compound	symmetry	case	functional	remark	result	lab value
B2 FeRh	-	-4.5% biaxial strain in (001), no Poisson relaxation	GGA-PBEsol	-	density of states within about 0.2 eV of the Fermi level 1.321 states/eV per atom; mean Fermi velocity 3.003 10⁵ m/s; spin polarisation near the Fermi level -40.75 %; largest spin moment on one atom 2.945 μB; energy relative to the unstrained cell 90.27 meV/atom; mean in-plane stress, positive in tension -25.92 GPa	unstrained FeRh (CsCl type, Pm-3m): ordered moment = 3.3 μB (for Fe, antiferromagnetic state, low temperature, near-equiatomic)
BaSrFeBiO6	F-43m	-	GGA-PBEsol	not the ground state	volume 14 Å³/atom	-
cubic IrNiSi	F-43m	-	PET-OMat-S (machine-learned potential)	-	volume 14 Å³/atom	-
trigonal B5Sb8Sc3	P3m1	-	r2SCAN+rVV10	-	density of states within about 0.4 eV of the Fermi level 0.513 states/eV per atom	-
Sc2Hf2Co4Ge7	I4/mmm	-	GGA-PBE	-	lattice constant a 13.22 Å; lattice constant c 5.218 Å	-
rhombohedral Li2Zn	R3m	-	PW91	-	density of states within about 0.2 eV of the Fermi level 0.402 states/eV per atom; mean Fermi velocity 8.068 10⁵ m/s	-
orthorhombic HfO8Si3	Immm	-	HSE06@PBE	-	calculated smallest direct gap 5.648 eV	-
hexagonal Cl6LuSm	P-6	-	TPSS	-	density of states within about 0.2 eV of the Fermi level 0.855 states/eV per atom; spin polarisation near the Fermi level 100 %; largest spin moment on one atom 4.944 μB	-
Si4Ge3C	P-43m	-	GFN1-xTB (tight binding)	-	bulk modulus 100 GPa	-
monoclinic GaIn3Se3Te	Pm	under biaxial strain of -0.75% in the (001) plane	PBE0@PBE	-	calculated smallest direct gap 1.696 eV	-
L11 CuNi	R-3m	under biaxial strain of -3.6% in the (0001) plane	GGA-PBEsol	-	lattice constant a 2.388 Å; lattice constant c 12.52 Å; density 9.844 g/cm³; mean distance to the nearest neighbour 2.388 Å; shortest distance from Ni to its first shell of neighbours 2.388 Å; longest distance from Ni to its first shell of neighbours 2.502 Å	-
monoclinic LuO7ScSi2	C2	ε_[100] = -2.25%, uniaxial	GGA-PBE	-	volume 12 Å³/atom	-
cubic CaO3V	-	-	r²SCAN	doubtful	volume 11 Å³/atom	-
rhombohedral N5Ti3V2	R-3m	under an applied pressure of 5 GPa	GGA-PBEsol	doubtful	density of states within about 0.2 eV of the Fermi level 0.483 states/eV per atom	-
hexagonal CdKSb	P63mc	-	GGA-PBEsol	-	volume 38 Å³/atom	-
FeB-type HfSi	Pnma	-	GGA-PBEsol	doubtful: it includes the strain energy of another functional's geometry	formation energy -0.9 eV/atom	formation enthalpy = -142 kJ/mol, or -0.737 eV/atom (298 K)
B1 MgTe	-	-	PET-MAD-S 1.6+D3(BJ) (machine-learned potential)	-	volume 26 Å³/atom	MgTe (P63mc): volume = 32.42 Å³/atom (diffraction)
In4S5Se	C2	at 2 GPa	HSE06@PBE	doubtful: the step to a band edge, which was taken from another method's bands, may not hold here	calculated smallest direct gap 1.101 eV	-
monoclinic ordered NiSi0.25Ge0.75	Pm	under biaxial strain of +1.6% in the (010) plane	GGA-PBE	-	lattice constant a 5.440 Å; lattice constant b 3.367 Å; lattice constant c 5.893 Å; density 7.396 g/cm³; mean distance to the nearest neighbour 2.348 Å; shortest distance from Si to its first shell of neighbours 2.289 Å	-
cubic Li8OTe3	Pm-3m	-	r²SCAN	-	volume 19 Å³/atom	-
ZnHgBr4	-	sheet, +3.6% biaxial strain in its plane	PET-MAD-S 1.6 (machine-learned potential)	-	lowest optical phonon at the zone centre (negative if imaginary) 32.09 cm⁻¹	-
Al4Se3S	P3m1	on the lattice of Ga4Se3S	PBE+D3(BJ)	-	bulk modulus 34 GPa	-
rhombohedral ordered ZnS0.5Se0.5	R3m	-	GGA-PBEsol	-	volume 21 Å³/atom	-
monoclinic AlGa5N6	Cm	under biaxial strain of +4.5% in the (100) plane	HSE06@PBE	-	calculated smallest direct gap 2.447 eV	-
Al5P4As	I-4	-1.2% uniaxial strain along [001]	GGA-PBEsol	-	volume 21 Å³/atom	-
trigonal In3Ni2	P-3m1	under an applied pressure of 3 GPa	GGA-PBEsol	-	density of states within about 0.2 eV of the Fermi level 0.317 states/eV per atom; Drude plasma energy (mean over directions) 5.273 eV; Drude plasma energy (in the basal plane) 5.643 eV; Drude plasma energy (along c) 4.442 eV; resistivity times mean free path, ρλ (mean over directions) 13.78 10⁻¹⁶ Ω m²; resistivity times mean free path, ρλ (in the basal plane) 12.28 10⁻¹⁶ Ω m²	-
AlNbO4	Pnc2	-1.5% biaxial strain in the (100) plane	MACE-MPA-0 (machine-learned potential)	without LO-TO splitting	highest zone-center phonon frequency 855 cm-1	-
B2 NiMn	Pm-3m	-4.5% uniaxial strain along [111], other dimensions held	GGA-PBEsol	-	density of states within about 0.2 eV of the Fermi level 0.858 states/eV per atom; mean Fermi velocity 3.248 10⁵ m/s; spin polarisation near the Fermi level -50.10 %; largest spin moment on one atom 3.256 μB; energy relative to the unstrained cell 29.80 meV/atom; uniaxial stress, positive in tension -18.78 GPa	-
tetragonal ordered Na0.8Li0.2H	I4/mmm	-	GGA-PBEsol	-	elastic constant C13 12.49 GPa; elastic constant C33 50.80 GPa; elastic constant C44 24.97 GPa	-
monoclinic CoFe4Mn3	C2/m	ε_[100] = +2%, uniaxial	LDA	-	density of states within about 0.2 eV of the Fermi level 1.264 states/eV per atom; spin polarisation near the Fermi level 36.76 %; largest spin moment on one atom 2.181 μB	-
monoclinic Hf4PtZn	C2/m	-	GGA-PBE	-	lowest optical phonon at the zone centre (negative if imaginary) 38.49 cm⁻¹	-
tetragonal NbO6Pb2Zr	P4/mmm	-	rVV10	-	density of states within about 0.2 eV of the Fermi level 0.464 states/eV per atom	-